DFT results

LaCuSi (P63/mmc) by r²SCAN => room-temperature resistivity 49.0 uOhm cm
BaIrGe3 (I4mm) by PBEsol + SOC => room-temperature resistivity 29.0 uOhm cm
blue gold (AuIn2) by PBEsol + SOC => room-temperature resistivity 8.6 uOhm cm [experiment: resistivity = 8 μΩ cm (295 K, quoted from Jan et al.)]
Pd3B (Pnma) by r²SCAN => room-temperature resistivity 15.0 uOhm cm [experiment: resistivity = 10 μΩ cm (293 K)]
Ru2MnSn (Fm-3m) by PBEsol => room-temperature resistivity 42.0 uOhm cm
SrPdSi3 (I4mm) by r²SCAN => room-temperature resistivity 22.0 uOhm cm
MoNi3 (Pmmn) by r²SCAN => room-temperature resistivity 22.0 uOhm cm
CaMg2Au (Cmcm) by PBEsol + SOC => room-temperature resistivity 16.0 uOhm cm